DFT results

Q: What does PET-OMat-S (machine-learned potential) give for Al₅InSb₆ (P31m) (biaxial ε∥ = -2%, (0001) plane)?
A: The volume is 30.3 Å³/atom.

Task: estimate the PET-OMat-S (machine-learned potential) result for TiNb₂CN₂ (I4mm) (-0.8% axial strain in the [001] direction).
Answer: volume 10.7 Å³/atom

Q: What does PBEsol give for InAu₃O₂ (R3̄m)?
A: The volume is 18.8 Å³/atom.

Task: estimate the PET-OMat-S (machine-learned potential) result for WNi₂ (I4/mmm).
Answer: volume 12.5 Å³/atom

Task: estimate the PBEsol result for GeSiO4 (P21).
Answer: volume 15.6 Å³/atom

Task: estimate the PBE+D3(BJ) result for Bi2Te3 (R-3m).
Answer: volume 33.6 Å³/atom
Measurements on Bi2Te3 (R-3m) find a volume of 33.95 Å³/atom (diffraction).

Q: What does PBE+D3(BJ) give for wurtzite aluminium antimonide (P6₃mc)?
A: The volume is 29.2 Å³/atom.
Measurements on AlSb (F-43m) find a volume of 28.86 Å³/atom (diffraction).

Q: What does PBEsol give for Sc₂InGaO₆ (P6̄m2)?
A: The volume is 11.9 Å³/atom.

Q: What does PBE give for Sc₂Al₃BN₆ (P3m1)?
A: The volume is 11.2 Å³/atom.

Task: estimate the PBE result for MgZnO₂ (P4̄m2).
Answer: volume 12.3 Å³/atom

Q: What does PBEsol give for Y₃CH₅ (P6̄2m)?
A: The volume is 12.2 Å³/atom.

Task: estimate the PBEsol result for cubic barium metastannate (Pm3̄m) (-0.5% axial strain in the [111] direction).
Answer: volume 14.0 Å³/atom
When unstrained BaSnO3 (Pm-3m) is measured, the volume is 13.87 Å³/atom (diffraction).

Q: What does LDA give for Ti₃LaB (Pm3̄m)?
A: The volume is 17.0 Å³/atom.

Task: estimate the PW91 result for Zr₂PbO₃ (P6̄m2).
Answer: volume 16.3 Å³/atom

Q: What does PET-OMat-S (machine-learned potential) give for wurtzite aluminium nitride (P6₃mc) (-0.8% axial strain in the [0001] direction)?
A: The volume is 10.6 Å³/atom.
Experiment gives unstrained AlN (P63mc) a volume of 10.43 Å³/atom (diffraction).

Task: estimate the PBEsol result for EuNb₂O₆ (P4/mmm) (+2% axial strain in the [001] direction).
Answer: volume 13.6 Å³/atom

Q: What does rigid-ion Morse (force field) give for MgCo5O6 (Cm)?
A: The volume is 12.0 Å³/atom.

Q: What does bond-order (force field) give for ZnTe (F-43m) (+3% uniaxial strain along [110])?
A: The volume is 27.7 Å³/atom.
Measurements on unstrained ZnTe (F-43m) find a volume of 28.08 Å³/atom (diffraction).

Task: estimate the PBE+U result for CdFeNiO₄ (Cmcm).
Answer: volume 12.9 Å³/atom

Task: estimate the PBEsol result for ScBi₂FeO₆ (R3) (biaxial ε∥ = -1%, (0001) plane).
Answer: volume 12.8 Å³/atom

Q: What does PET-OMat-S (machine-learned potential) give for Au4CuIn2Sn (Pmm2) (at 16 GPa)?
A: The volume is 17.6 Å³/atom.

Task: estimate the AM05 result for Mn4N (Pm-3m).
Answer: volume 10.0 Å³/atom
Measurements on it find a volume of 11.57 Å³/atom (diffraction).

Q: What does PBEsol give for C54-titanium disilicide (biaxial ε∥ = +2%, (001) plane)?
A: The volume is 14.3 Å³/atom.
Experimentally, unstrained TiSi2 (Fddd) has a volume of 14.14 Å³/atom (diffraction).

Q: What does SevenNet-l3i5 (machine-learned potential) give for HfMo₂N₃ (P3̄m1)?
A: The volume is 10.9 Å³/atom.

Task: estimate the MACE-MPA-0 (machine-learned potential) result for La₃GaN₄ (Pm3̄m).
Answer: volume 17.2 Å³/atom

Task: estimate the PBEsol result for 3R-silver cobaltite.
Answer: volume 10.5 Å³/atom

Task: estimate the rigid-ion Morse (force field) result for Ba₂SnTiO₆ (P4mm) (remark: doubtful).
Answer: volume 13.4 Å³/atom

Q: What does PET-MAD-S 1.6 (machine-learned potential) give for W₃MoO₁₂ (I4mm) (pressure: 6 GPa)?
A: The volume is 13.4 Å³/atom.

Task: estimate the PBE result for TiNbGe₂ (Amm2) (biaxial ε∥ = +1.5%, (100) plane).
Answer: volume 17.1 Å³/atom

Q: What does GFN1-xTB (tight binding) give for Al2PAs (R3m)?
A: The volume is 21.4 Å³/atom.

Task: estimate the PBEsol result for CdZn₃S₂Se₂ (R3m).
Answer: volume 22.1 Å³/atom

Q: What does PBEsol give for LuInN₂ (P4/mmm)?
A: The volume is 12.9 Å³/atom.